Task: estimate the LC-ωPBE result for TbInO3 (space group P63cm, no. 185) (single point on the r2SCAN geometry) (remark: 4f levels left out).
Answer: calculated energy band gap 8.8 eV

Task: estimate the DFT-HSE06 result for spinel ZnFe2O4 (space group Fd-3m) (on the r2SCAN+U structure).
Answer: calculated energy band gap 2.9 eV
Experimentally, it has a band gap of 1.9 eV (spinel).

Q: What does DFT-HSE06 give for livingstonite (HgSb4S8) (geometry from r2SCAN plus rVV10 nonlocal correlation)?
A: The calculated energy band gap is 1.7 eV.
Experimentally, it has a band gap of 1.68 eV.

Q: What does HSE06 with spin-orbit coupling give for KSb5S8 (space group Pc, no. 7) (geometry from r2SCAN plus rVV10 nonlocal correlation)?
A: The calculated energy band gap is 2.1 eV.
Experiment gives it an optical gap of 1.82 eV (crystalline).

Q: What does G0W0@PBE give for rhombohedral B4C (space group R-3m, no. 166) (single point on the r2SCAN geometry)?
A: The calculated energy band gap is 2.5 eV.
In experiments on it, the band gap is 2.1 eV (rhombohedral, 298 K, listed as direct).

Task: estimate the DFT-HSE06 result for Cs2CuNbSe4 (space group Fddd, no. 70) (geometry from r2SCAN plus rVV10 nonlocal correlation).
Answer: calculated energy band gap 2.5 eV

Task: estimate the revPBE+D3 result for vacancy-ordered double perovskite Cs2TeI6.
Answer: calculated energy band gap 1.3 eV
In experiments on it, the band gap is 1.5 eV (powder, 300 K, UV-vis absorption).

Q: What does r2SCANh give for GdVO4 (space group I41/amd, no. 141)?
A: The calculated energy band gap is 4.3 eV.

Q: What does BEEF-vdW give for distorted-rutile NbO2 (space group I41/a, no. 88)?
A: The calculated energy band gap is 0.6 eV.
As measured, it has a band gap of 0.88 eV.

Task: estimate the r2SCAN0 result for K3Ta2AsSe11 (space group Cc, no. 9) (geometry from r2SCAN plus rVV10 nonlocal correlation).
Answer: calculated energy band gap 2.8 eV

Task: estimate the B3LYP result for cotunnite (PbCl2) (space group Pnma, no. 62) (geometry from r2SCAN plus rVV10 nonlocal correlation).
Answer: calculated energy band gap 5.2 eV
As measured, it has a band gap of 4.88 eV (orthorhombic, 298 K).

Q: What does HISS give for TlAsSe2 (space group P21/c, no. 14) (geometry from r2SCAN plus rVV10 nonlocal correlation)?
A: The calculated energy band gap is 1.6 eV.

Q: What does r2SCAN0 give for beta-Ga2O3 (space group C2/m) (on the r2SCAN structure)?
A: The calculated energy band gap is 5.4 eV.
Experimentally, Ga2O3 (C2/m) has a band gap of 4.9 eV (direct).

Task: estimate the HISS result for Na2SrGeS4 (space group R3c, no. 161) (single point on the r2SCAN geometry).
Answer: calculated energy band gap 4.4 eV
Experiment gives Na2SrGeS4 (R3c) a band gap of 3.8 eV (powder, optical absorption edge).

Task: estimate the B3LYP result for SrCrO4 (space group P21/c, no. 14) (single point on the r2SCAN geometry).
Answer: calculated energy band gap 4.6 eV
When SrCrO4 (P21/c) is measured, the band gap is 2.44 eV (powder, UV-visible diffuse reflectance).

Task: estimate the PBE0 result for pyrite-type RhSe2 (space group Pa-3).
Answer: calculated energy band gap 0.0 eV
Measurements on RhSe2 (IrSe2 structure, Pnma) find an optical gap of 0.6 eV (polycrystal, n-type).